Calculated properties

1. zinc-blende SiGe (F-43m), under 1.5 GPa: DFT-PBEsol a 5.525 angstrom, D_calc 3.967 g/cm^3, average nearest-neighbor distance ⟨dNN⟩ 2.392 angstrom, shortest Si nearest-neighbour distance 2.392 angstrom, longest Si bond length in the first coordination shell 2.392 angstrom, relative volume variation -1.744 %
2. beta′-AuZn, uniaxial [111] strain of +0.5%: DFT-PBEsol a 3.131 angstrom, D_calc 14.20 g/cm^3, average nearest-neighbor distance ⟨dNN⟩ 2.707 angstrom, shortest Au nearest-neighbour distance 2.707 angstrom, longest Au bond length in the first coordination shell 2.723 angstrom, avg. transverse strain εT -0.147 % [measured: unstrained AuZn (CsCl type (B2), Pm-3m): a = 3.152 Å]
3. wurtzite ZnTe (P63mc), -1.2% biaxial strain in the (0001) plane: DFT-PBEsol a 4.229 angstrom, lattice parameter c 7.094 angstrom, D_calc 5.833 g/cm^3, average nearest-neighbor distance ⟨dNN⟩ 2.609 angstrom, shortest Te nearest-neighbour distance 2.609 angstrom, longest Te bond length in the first coordination shell 2.626 angstrom [measured: unstrained ZnTe (cubic, F-43m): density 5.636 g/cm³ (single crystal, 298 K); unstrained ZnTe (wurtzite, P63mc): a = 4.31, c = 7.09 Å (298 K)]
4. D019 Ni₃Sn: DFT-PBEsol a 5.231 angstrom, lattice parameter c 4.192 angstrom, D_calc 9.854 g/cm^3, average nearest-neighbor distance ⟨dNN⟩ 2.533 angstrom [measured: a = 5.28, c = 4.23 Å (D0_19, below 900 C form)]
5. rock-salt SrS (Fm-3m), under 4 GPa: DFT-PBEsol a 5.848 angstrom, D_calc 3.975 g/cm^3, average nearest-neighbor distance ⟨dNN⟩ 2.924 angstrom, shortest Sr nearest-neighbour distance 2.924 angstrom, longest Sr bond length in the first coordination shell 2.924 angstrom, relative volume variation -6.309 % [measured: SrS (Fm-3m) at ambient pressure: a = 6.02 Å (298 K); SrS (NaCl type, Fm-3m) at ambient pressure: density 3.7 g/cm³]
6. AlB2-type ScB₂ (P6/mmm), under 15 GPa: DFT-PBEsol a 3.067 angstrom, lattice parameter c 3.397 angstrom, D_calc 3.995 g/cm^3, average nearest-neighbor distance ⟨dNN⟩ 1.998 angstrom, shortest B nearest-neighbour distance 1.771 angstrom, longest B bond length in the first coordination shell 1.771 angstrom [measured: ScB2 (AlB2 type, P6/mmm) at ambient pressure: density 3.67 g/cm³ (298 K); ScB2 (P6/mmm) at ambient pressure: a = 3.148, c = 3.515 Å (298 K)]
7. LiPt₇ (Fm-3m): DFT-PBEsol a 7.752 angstrom, D_calc 19.57 g/cm^3, average nearest-neighbor distance ⟨dNN⟩ 2.741 angstrom [measured: a = 7.725 Å (diffraction)]
8. Cd₂ZnTe₃ (I-4m2): DFT-PBEsol a 4.487 angstrom, lattice parameter c 19.11 angstrom, D_calc 5.812 g/cm^3, average nearest-neighbor distance ⟨dNN⟩ 2.728 angstrom
9. NaCl-type NaBr, under 2 GPa: DFT-PBEsol a 5.768 angstrom, D_calc 3.562 g/cm^3, average nearest-neighbor distance ⟨dNN⟩ 2.884 angstrom, shortest Na nearest-neighbour distance 2.884 angstrom, longest Na bond length in the first coordination shell 2.884 angstrom, relative volume variation -7.319 % [measured: NaBr (cubic, Fm-3m) at ambient pressure: density 3.203 g/cm³ (298 K); NaBr (rock-salt (B1), Fm-3m) at ambient pressure: a = 5.96 Å (298 K)]
10. AuCu3-type LaSn₃: DFT-PBEsol a 4.733 angstrom, D_calc 7.752 g/cm^3, average nearest-neighbor distance ⟨dNN⟩ 3.347 angstrom, mean nearest-neighbour (NN) distance of lanthanum for a coordination number of 12 3.347 angstrom [measured: a = 4.782 Å (ordered Cu3Au type)]
11. alpha-Ti: DFT-PBEsol a 2.896 angstrom, lattice parameter c 4.578 angstrom, D_calc 4.781 g/cm^3, average nearest-neighbor distance ⟨dNN⟩ 2.834 angstrom, shortest Ti nearest-neighbour distance 2.834 angstrom, longest Ti bond length in the first coordination shell 2.896 angstrom [measured: a = 2.95, c = 4.68 Å (hcp (α), 293 K, X-ray diffraction), density 4.5 g/cm³ (α, hexagonal)]
12. B2 CsI: DFT-PBEsol a 4.514 angstrom, D_calc 4.691 g/cm^3, average nearest-neighbor distance ⟨dNN⟩ 3.909 angstrom, mean nearest-neighbour (NN) distance of iodine for a coordination number of 8 3.909 angstrom [measured: a = 4.567 Å (293 K, X-ray powder diffraction), density 4.51 g/cm³ (cubic, 298 K)]